compound  symmetry  system  method  remark  result  lab value
Ga3Sb3Te4Se2  P-1  -  MACE-MPA-0 (machine-learned potential)  -  volume 28.8 Å³/atom  -
HfPt3S8  P-3m1  on the lattice of TiPt3S8  rVV10  without LO-TO splitting  top optical phonon 330 cm-1  -
Sr2MnSnO6  I4/m  +1.2% biaxial strain in the (001) plane  HSE06  -  lowest optical phonon at the zone centre (negative if imaginary) -69.89 cm⁻¹  -
Ti3O  R-3c  -  MS0  -  volume 13.7 Å³/atom  Ti3O (P-31c): volume = 13.72 Å³/atom (diffraction)
Mg2Mn2SiGe  Imma  -  PBEsol  not the ground state  density of states within about 0.4 eV of the Fermi level 0.544 states/eV per atom; spin polarisation near the Fermi level -10.14 %; shear modulus (Hill average) 54.44 GPa; Young's modulus (Hill average) 137.4 GPa; highest zone-centre vibration of the computed cell 372.6 cm⁻¹; largest spin moment on one atom 1.890 μB  -
CoPb2  I4/mcm  in the CoSn2 lattice  PBEsol  without LO-TO splitting  top optical phonon 233 cm-1  -
SrMgS2O8  P-3m1  -  r2SCAN+rVV10  -  mean electron mass 0.53 m_e  -
Sc3GeTe2  Immm  -  SCAN  -  computed band gap 0.00 eV  -